Calculated properties

At the SCAN level, the GeSiO4(100) surface in Cmmm (9.1 Å thick film) shows a calculated band gap of 3.23 eV.
At the LDA level, a sheet of orthorhombic germanium monosulfide (2-layer stack) shows an IP of 5.03 eV. When GeS (orthorhombic (GeS-type, Pnma)) is measured, the ionisation energy is 5.7 eV (photoemission).
According to PBE0@PBE, a sheet of InGaSe2 in R3m (1-layer) (remark: doubtful) has a CBM depth below vacuum of 3.66 eV.
At the PBE level, the Hf4ZrN5(010) surface in Immm (6.8 Å thick film) shows a ⟨dNN⟩ of 2.206 Å, an extent of the slab's atomic coordinates along the surface normal of 4.811 Å and a min. internuclear distance of 2.138 Å.
According to LAK, tantalum carbide (TaC) in I4/mmm has an electronic density of states near the Fermi level (within about 0.4 eV) of 0.289 states/eV per atom.
At the PBE level, the SnGe(11-20) surface in R-3m (H-terminated 8.8 Å slab) shows a CBM depth below vacuum of 4.29 eV.
According to PET-OMat-S (machine-learned potential), SnPb2SiCGe3 in Amm2 has a mean atomic volume of 25.7 Å³/atom.
At the PBEsol level, L10 MnGa in P4/mmm shows an electronic density of states near the Fermi level (within about 0.2 eV) of 0.462 states/eV per atom, an average vF of 5.264 10⁵ m/s, a spin polarization around the Fermi energy of -26.39 % and a maximum local spin moment of 2.374 μ_B.
At the RPBE level, Al2InGaN2As2 in Cmm2 shows an electronic density of states near the Fermi level (within about 0.4 eV) of 0.228 states/eV per atom.
At the PBE level, Fe4Co in R-3m (remark: doubtful: it includes the strain energy of another functional's geometry) shows an E_f of 0.25 eV atom⁻¹.
According to r2SCAN+rVV10, a neutral H vacancy in lithium hydride (LiH) in R-3m (-2.4% biaxial strain in the (111) plane, 54-atom supercell) has a net spin magnetic moment per cell of 1 μ_B and a maximum local spin moment of 0.033 μ_B.
According to PBE, Nb2CO in R-3m has a calculated band gap of 0.00 eV.
At the GFN1-xTB (tight binding) level, a neutral Ge vacancy in Ge in Ia-3 (32-atom cell) shows an electronic density of states near the Fermi level (within about 0.4 eV) of 0.313 states/eV per atom.
At the r2SCAN level, the neutral Li interstitial in GaAl5Sb6 in P3m1 (36-atom supercell, referenced to the pure elements) shows a formation energy of 0.46 eV.
At the r2SCAN level, a neutral Ge vacancy (site 5 of 9) in Ge3Si in P3m1 (36-atom cell, Ge-rich growth conditions) (remark: doubtful: it includes the strain energy of another functional's geometry) shows a formation energy of 3.17 eV.
At the PBE level, Ga3AlAsP2Sb in Cm shows a mean atomic volume of 23.7 Å³/atom.
At the r2SCAN level, the neutral O interstitial in LaPd2Ge2 in I4/mmm (25-site supercell) shows a largest host-atom relaxation distance of 0.390 Å.
According to PBE, Ni-site Fe (site 1 of 2) in CoNi3Si8 in Cmmm (sublattice concentration 1/6) has an electronic density of states near the Fermi level (within about 0.4 eV) of 0.219 states/eV per atom.
According to PBEsol, a neutral Ru-on-Ir antisite in RuIrO4 in P-421m (24-atom cell, from the pure elements) has a formation energy of -0.76 eV.
According to r2SCAN, the NiFe(11-20) surface in P-6m2 (4.9 Å thick film) (remark: doubtful) has an electronic density of states near the Fermi level (within about 0.2 eV) of 0.651 states/eV per atom and a spin polarization around the Fermi energy of -50.83 %.
At the PET-MAD-S 1.6+D3(BJ) (machine-learned potential) level, the (11-20) surface of CdHgTe2 in R3m (7.0 Å film) shows a surface energy σ of 0.37 J/m^2.
At the PET-OMAD-S (machine-learned potential) level, TiTaC in Imma shows a Voigt–Reuss–Hill shear modulus of 55.50 GPa and a Young's modulus E in the Hill approximation of 150.9 GPa.
At the PBEsol level, the WIrO4(100) surface in Cmmm (9.8 Å thick film) shows a ⟨dNN⟩ of 1.938 Å, an extent of the slab's atomic coordinates along the surface normal of 9.270 Å and a min. internuclear distance of 1.811 Å.
According to PET-MAD-S 1.6+D3(BJ) (machine-learned potential), Zn4S2SeTe in Cm has a lowest optical phonon frequency at Γ (imaginary shown as negative) of 55.60 cm^-1.